Calculated properties

Compound, Space group, System, Theory, Remark, Result, expt.
LiGaS₂, #122, -, PET-MAD-S 1.6+D3(BJ) (machine-learned potential), -, cell volume per atom 19.6 Å³/atom, LiGaS2 (Pna21): volume 19.90 Å³/atom (diffraction)
K2SeI4, I4/mmm, -, DFT-HSE06, -, computed energy gap 2.45 eV, -
GaAl₄N₂As₃, #160, under biaxial strain of +0.75% in the (0001) plane, DFT (LDA), -, density of electronic states g(E) within roughly 0.2 eV on either side of the Fermi level 0.056 states/eV per atom; elastic strain energy 1.111 meV atom⁻¹; mean in-plane stress σ∥ (positive = tensile) 1.387 GPa, -
YScCdAg, #216, -, DFT-PBEsol, -, K0 75 GPa, -
CdI2-type SnSe₂, -, -, vdW-DF3-opt2, -, cell volume per atom 26.1 Å³/atom, volume 25.74 Å³/atom (diffraction)
CsAlS2, C2/c, +1.6% uniaxial strain along [010], sX-LDA, -, computed energy gap 3.80 eV, -
Al₅As₃Se₃, #25, -, DFT-PBEsol, -, formation energy from the elements -0.60 eV/atom, -
Au3CuAg2, C2/m, "+3% uniaxial strain along [010], other dimensions held", PET-MAD-S 1.6 (machine-learned potential), -, "elastic strain energy 5.779 meV atom⁻¹; σ (uniaxial, tension positive) 3.593 GPa", -
ordered PbGe₀.₅Si₂.₅, #156, -, PET-OMat-S (machine-learned potential), -, C44 28.05 GPa; polycrystalline Poisson's ratio ν (Hill average) 0.263; longitudinal acoustic velocity (polycrystalline average) 4.362 km/s; transverse elastic wave velocity in the polycrystal 2.474 km/s; ΘD (elastic) 277.7 K, -
Ca2FeO3, P-3m1, -, DFT-HSE06, -, formation energy from the elements -2.48 eV/atom, -
MnFeInGa, #47, under biaxial strain of -2% in the (010) plane, optB88-vdW, -, total magnetic moment per atom 1.17 μB per atom, -
Hf₄VMo₃Ga₄, #121, -, DFT-r2SCAN, -, formation energy from the elements -0.42 eV/atom, -
ordered Cd₀.₂₅Zn₀.₇₅Te, #160, [112̄0] axis strained uniaxially by +3%, GW (G₀W₀@r²SCAN), -, computed energy gap 2.03 eV, -
ordered ZnS₀.₂₅Se₀.₂₅Te₀.₅, #160, -, B3LYP+SOC, -, computed energy gap 1.30 eV, -
ordered HgS₀.₈Se₀.₂, #160, -, optB88-vdW, doubtful: it includes the strain energy of another functional's geometry, formation energy from the elements -0.16 eV/atom, -
GaP, Cmc21, -, PET-OMAD-S (machine-learned potential), -, GH 44.38 GPa; E_Hill 111.7 GPa; largest normal-mode wavenumber at the simulation cell's Brillouin-zone center 355.6 cm-1; polycrystalline Poisson's ratio ν (Hill average) 0.259; longitudinal acoustic velocity (polycrystalline average) 5.726 km/s; transverse elastic wave velocity in the polycrystal 3.267 km/s, "GaP (F-43m): shear modulus 56.5 GPa, Young's modulus 140 GPa, Poisson's ratio 0.31 (single crystal), longitudinal speed of sound 6.32 km/s (298 K), transverse speed of sound 3.75 km/s"
AlB3PNAs2, Cm, -, DFT (LDA), doubtful: it includes the strain energy of another functional's geometry, formation energy from the elements -0.01 eV/atom, -
HfAu₂, #139, -, DFT (LDA), -, cell volume per atom 17.5 Å³/atom, -
Ge₃C, #115, -, PET-OMAD-S (machine-learned potential), -, formation energy from the elements 0.48 eV/atom, -
Zr₃S₂Te₄, #156, -, rVV10, without LO-TO splitting, highest-frequency Γ mode without LO–TO splitting 270 cm-1, -
Sn₃C₃Si₂, #156, -, MACE-MPA-0 (machine-learned potential), -, min. optical phonon freq. at Γ (imag. as negative) 48.83 cm-1, -
SrZn₂F₆, #12, -, vdW-DF-cx, -, cell volume per atom 14.7 Å³/atom, -
Ca₂SF₂, #164, -, DD-r²SCANH, -, computed energy gap 5.91 eV, -
Cu₄Ni₂Sn₃Sb₃, #155, under biaxial strain of +1% in the (112̄0) plane, PET-OMat-S (machine-learned potential), -, min. optical phonon freq. at Γ (imag. as negative) 63.21 cm-1, -
ordered MgLaCuSi₁.₅Ge₀.₅, #5, with the lattice vectors of Mg₂La₂Ag₂Si₃Ge, DFT-PBEsol, -, min. optical phonon freq. at Γ (imag. as negative) 73.08 cm-1, -
Mn₂B, #140, under an applied pressure of 8 GPa, PET-OMat-S (machine-learned potential), without LO-TO splitting, highest-frequency Γ mode without LO–TO splitting 639 cm-1, -
quaternary Heusler MnCoNiSn, F-43m, +1% biaxial strain in the (001) plane, DFT-PBEsol, -, cell volume per atom 13.1 Å³/atom, -
ordered SrMgAuSi₁.₅Ge₀.₅, #5, -, DFT-r2SCAN, -, lattice constant a 6.154 Å; lattice constant b 10.96 Å; lattice constant c 6.155 Å; crystal density 6.196 g/cm3; mean nearest-neighbour distance 2.669 Å; β (conventional cell) 90.69 deg, -
AgZr2Al, P4/mmm, -, DFT-r2SCAN, -, K0 110 GPa, -
NaZnAsO4, I-4, "+2% uniaxial strain along [100], other dimensions held", DFT-r2SCAN, -, "min. optical phonon freq. at Γ (imag. as negative) 102.9 cm-1; average high-frequency dielectric constant 2.734; n_avg (long-wavelength limit, mean over directions) 1.653", -
HfV₂WN₄, #25, -, optB88-vdW, -, density of electronic states g(E) within roughly 0.2 eV on either side of the Fermi level 0.360 states/eV per atom, -
SnBrI₃, #4, -, PET-OMAD-S+D3(BJ) (machine-learned potential), -, K0 10 GPa, -